We ran LDA on CaCdZnSb2 (space group P3m1) (+1% biaxial strain in the (0001) plane) and found that its calculated VBM–CBM gap is 0.00 eV.
As measured, NaInO2 (R-3m) has an optical gap of 3.85 eV (from a Tauc plot, at an unstated temperature, by diffuse reflectance, on a powder). We ran PBE+D3(BJ) on NaInO2 (space group R-3m) (on the lattice of AgInO2) and found that its calculated VBM–CBM gap is 1.01 eV.
We ran PBE on the ruthenium nickel germanide RuNiGe₂ (space group P2₁) (-3% biaxial strain in the (010) plane) and found that its strain energy per atom is 17.52 meV/atom and its half-trace of the in-plane stress tensor (compression negative) is -6.730 GPa.
We ran LDA on PbZnO2 (space group P4/nmm) (+3% biaxial strain in the (001) plane, other dimensions held) (remark: doubtful: the gap is so narrow that the bands may be inverted) and found that its average electron effective mass is 0.24 m₀.
We ran PBE on ordered Na₀.₅Li₀.₅S (space group P6₃/mmc) and found that its directionally averaged hole effective mass (harmonic mean) is 0.762 m₀, its second-order elastic constant C11 is 56.34 GPa, its second-order elastic constant C12 is 24.09 GPa, its second-order elastic constant C13 is 13.34 GPa and its second-order elastic constant C33 is 58.78 GPa.
When the iridium platinum nickel silicide IrPt₃Ni₄Si₈ (space group Pm) (+1.6% uniaxial strain along [100]) is calculated with SevenNet-0 (machine-learned potential), the strain energy per atom is 0.979 meV/atom and the uniaxial stress (+ tensile, − compressive) is 1.391 GPa.
When the platinum cobalt nickel silicide Pt₆CoNiSi₈ (space group Cm) (+2% biaxial strain in the (001) plane) is calculated with PBEsol, the maximum first-shell bond length around silicon is 2.938 Å and the strain along the (001) plane normal is -1.742 %.
We ran PBE on ordered PbZr₀.₅Hf₀.₅O₃ (space group R3m) (+1.6% uniaxial strain along [0001], other dimensions held) and found that its calculated VBM–CBM gap is 3.12 eV.